[MACE-MPA-0 (machine-learned potential)] Ca2Cu2PAs (#187), +1.6% axial strain in the [1-100] direction: lowest optical phonon at the zone centre (negative if imaginary) = 82.74 cm⁻¹
[MACE-MPA-0 (machine-learned potential)] Cs3BS2O (Pm): bulk modulus = 5 GPa
[r2SCAN] Hg3Zn3SeS3Te2 (#8): hole mass (harmonic mean over directions) = 0.148 m_e, highest zone-centre vibration of the computed cell = 296.5 cm⁻¹, energy of mixing from Hg3Zn3Se4Te2 and Hg3Zn3S4Te2 in the Cm structure = -0.087 meV/atom
[optB88-vdW] LaPdZn2Si (#107): volume = 19.7 Å³ per atom
[PBEsol] Ag5AuCu2 (#139): formation energy = 0.04 eV per atom
[HSE06] ScCo2Sn (Fm-3m): magnetic moment = 0.75 μB per atom; vs observed: saturation moment per atom = 0.255 μB (at 4.2 or 5 K)
[r2SCAN] KMgBi (#129), at a pressure of 2 GPa: lowest optical phonon at the zone centre (negative if imaginary) = 60.03 cm⁻¹, mean lattice thermal conductivity at 300 K = 4.623 W/(m K), lattice thermal conductivity across the c axis at 300 K = 5.849 W/(m K), lattice thermal conductivity along the c axis at 300 K = 2.172 W/(m K), mean lattice thermal conductivity at 300 K with a single isotope of each element = 4.702 W/(m K); vs observed: KMgBi (P4/nmm) at ambient pressure: thermal conductivity = 0.929 W/(m K) (single crystal, along c, 300 K, steady-state heater and sink), thermal conductivity = 3.4 W/(m K) (single crystal, in the basal plane, 300 K, steady-state heater and sink)
[N12] RhInBr6 (C2) (remark: doubtful): hole mass (harmonic mean over directions) = 2.210 m_e
[LDA] Mg2Sn2Se3Te (Cm), -2% biaxial strain in the (100) plane: volume = 24.0 Å³ per atom
[r2SCAN] Al2B3As3Sb2 (#44), at a pressure of 16 GPa (remark: doubtful: the k-mesh, or the interpolation on it, may be too coarse): volume = 16.6 Å³ per atom
[HSE06] Na3ClF2 (#164): formation energy = -2.46 eV per atom
[PBEsol] Hf2AlC (#166), constrained to the Hf2GaC lattice: density of states within about 0.2 eV of the Fermi level = 0.281 states/eV per atom, mean Fermi velocity = 5.903 10⁵ m/s
[DD-r2SCANH+SOC] KNaCdTe2 (#119): theoretical band gap = 2.18 eV
[r2SCAN+D3(BJ)] Zr3V3Au2 (#155): density of states within about 0.4 eV of the Fermi level = 0.912 states/eV per atom, energy of mixing from V3Au and Zr3Au in the Pm-3n structure = 65.89 meV/atom
[BLYP+D3] BaSi6N8O (#44), (001) biaxial strain, ε_∥ = -3.6%, ε_⊥ = 0: theoretical smallest direct gap = 4.605 eV
[r2SCAN] AlB2-type TaB2 (P6/mmm) (remark: doubtful: two programs disagree under PBEsol): resistivity from phonons at 300 K (in the basal plane) = 12.26 μΩ cm, resistivity from phonons at 300 K (along c) = 12.11 μΩ cm, electron-phonon coupling constant λ = 1.155; vs observed: resistivity = 37.4 μΩ cm (hexagonal), resistivity = 14 μΩ cm